DFT results

[GGA-PBEsol] BFeNi in Fmmm, (110)-oriented surface, 3.6 Å thick: mean distance to the nearest neighbour = 1.968 Å, distance between the film's outermost nuclei = 2.557 Å, shortest distance between two atoms = 1.831 Å
[vdW-DF-C09] α-CuO6V2: largest spin moment on one atom = 0.091 μB; vs expt.: CuO6V2 (triclinic, P-1): ordered moment = 0.72 μB (for Cu, 0 K, powder neutron diffraction with NMR extrapolation)